Simulation summary

Within r2SCAN+D3(BJ), C16H4F6P2S2 in No. 2 is found to have a VRH shear modulus G of 7.04 GPa, a polycrystalline Young's modulus (Hill) of 18.02 GPa and a Poisson's ratio (Hill) of 0.279.

FeNi3Pd in No. 63 was studied in PET-OMat-S (machine-learned potential), where its VRH shear modulus G equals 80.55 GPa, its polycrystalline Young's modulus (Hill) equals 209.3 GPa, its Poisson's ratio (Hill) equals 0.299, its longitudinal wave velocity of the polycrystalline aggregate equals 5.468 km s⁻¹, its vt (polycrystal) equals 2.927 km s⁻¹ and its ΘD (elastic) equals 425.7 K.

AgHgNi2Sc4 in No. 166 was studied in PET-OMat-S (machine-learned potential), where its VRH shear modulus G equals 24.49 GPa, its polycrystalline Young's modulus (Hill) equals 67.34 GPa, its C11 equals 127.6 GPa, its C12 equals 74.63 GPa, its C13 equals 69.50 GPa and its C33 equals 126.4 GPa.

Hg3Mg5 in No. 65 was studied in MACE-MPA-0 (machine-learned potential), where its VRH shear modulus G equals 13.97 GPa, its polycrystalline Young's modulus (Hill) equals 37.58 GPa, its Poisson's ratio (Hill) equals 0.345, its longitudinal wave velocity of the polycrystalline aggregate equals 2.912 km s⁻¹, its vt (polycrystal) equals 1.415 km s⁻¹ and its ΘD (elastic) equals 170.2 K.

TiTaFeNi in F-43m was studied in MACE-MPA-0 (machine-learned potential), where its VRH shear modulus G equals 40.60 GPa, its polycrystalline Young's modulus (Hill) equals 113.0 GPa, its C11 equals 212.4 GPa, its C12 equals 155.1 GPa, its C44 equals 51.26 GPa and its Poisson's ratio (Hill) equals 0.392.

Within PET-MAD-S 1.6 (machine-learned potential), Ag2HgSe2SiTe2 in No. 8 (Cm order with 58% unlike pairs) is found to have a VRH shear modulus G of 13.53 GPa, a polycrystalline Young's modulus (Hill) of 36.78 GPa, a highest Γ-point phonon frequency of the simulation cell of 383.6 cm^-1, an energy relative to the ordered Fmm2 structure of -1.131 meV/atom, a Poisson's ratio (Hill) of 0.360 and a longitudinal wave velocity of the polycrystalline aggregate of 3.150 km s⁻¹.

Co2Ni8Pt in No. 12 was studied in MACE-MPA-0 (machine-learned potential), where its VRH shear modulus G equals 100.5 GPa, its polycrystalline Young's modulus (Hill) equals 261.4 GPa, its Poisson's ratio (Hill) equals 0.301, its longitudinal wave velocity of the polycrystalline aggregate equals 5.841 km s⁻¹, its vt (polycrystal) equals 3.118 km s⁻¹ and its ΘD (elastic) equals 460.4 K.

Br6C6 in No. 14 (on the lattice of C6Cl6) was studied in r2SCAN+D3(BJ), where its VRH shear modulus G equals 16.15 GPa, its polycrystalline Young's modulus (Hill) equals 42.18 GPa and its Poisson's ratio (Hill) equals 0.306.

carbon dioxide in No. 64 was studied in rVV10, where its VRH shear modulus G equals 4.77 GPa, its polycrystalline Young's modulus (Hill) equals 12.38 GPa, its ΔE relative to Pbcn equals -4.97 meV/atom and its Poisson's ratio (Hill) equals 0.297. In the lab, CO2 (Pa-3) shows a Poisson's ratio of 0.26 (80 K). In the lab, CO2 (solid, Pa-3) shows a Young's modulus of 13.12 GPa (80 K).

Within GGA-PBEsol, HfFeH in Pmma is found to have a VRH shear modulus G of 73.91 GPa, a polycrystalline Young's modulus (Hill) of 194.0 GPa, a Poisson's ratio (Hill) of 0.313, a longitudinal wave velocity of the polycrystalline aggregate of 4.757 km s⁻¹, a vt (polycrystal) of 2.483 km s⁻¹ and a ΘD (elastic) of 373.4 K.

triniobium aluminide in No. 123 was studied in MACE-MPA-0 (machine-learned potential), where its VRH shear modulus G equals 58.66 GPa, its polycrystalline Young's modulus (Hill) equals 156.8 GPa, its C11 equals 227.6 GPa, its C12 equals 137.3 GPa, its C13 equals 113.9 GPa and its C33 equals 253.3 GPa.

BaRhTeO6 in P312 was studied in MACE-MPA-0 (machine-learned potential), where its VRH shear modulus G equals 35.96 GPa, its polycrystalline Young's modulus (Hill) equals 94.67 GPa, its C11 equals 173.0 GPa, its C12 equals 82.58 GPa, its C13 equals 45.90 GPa and its C33 equals 111.6 GPa.